B2O7Si2 [R-3] was studied in r²SCAN, where its calculated least direct gap equals 6.64 eV.
columbite-type MgV2O6 [Pbcn] was studied in HSE06, where its calculated least direct gap equals 3.61 eV.
ScAl3N4 [P3m1] was studied in HSE06, where its calculated least direct gap equals 4.64 eV, its density equals 3.48 g/cm³ and its energy above competing phases equals 130 meV/atom.
Within r2SCAN+U+rVV10, Al2As2Cs2Ni5O14 [P-1] is found to have a calculated least direct gap of 3.36 eV.
Cl4Nb3Se8 [P-1] was studied in r2SCAN+rVV10, where its calculated least direct gap equals 0.61 eV.
HgCrO4 [P21/c] was studied in HSE06, where its calculated least direct gap equals 3.00 eV.
C3LaLuN6 [R3c] was studied in HSE06, where its calculated least direct gap equals 5.26 eV.
Ba2Ge5Si3O18 [P-6] was studied in HSE06, where its calculated least direct gap equals 5.48 eV.
CdBe3Te4 [I-42m] was studied in HSE06, where its calculated least direct gap equals 2.78 eV.
RbGaH3 (rubidium gallium hydride) [P2_1/c] was studied in r2SCANh, where its calculated least direct gap equals 4.66 eV, its density equals 2.81 g/cm³ and its energy above competing phases equals 12 meV/atom.
Within HSE06, ordered CuAlSe1.5S0.5 [C2] is found to have a calculated least direct gap of 2.46 eV, a calculated band gap with spin-orbit coupling of 2.44 eV, a density of 4.43 g/cm³ and an energy above competing phases of 5 meV/atom.
indium monoarsenide (InAs) [P4_2/mnm] was studied in HSE06, where its calculated least direct gap equals 0.55 eV and its calculated band gap with spin-orbit coupling equals 0.43 eV. In the lab, InAs (F-43m) shows a band gap of 0.35 eV (bulk) and a band gap of 0.36 eV.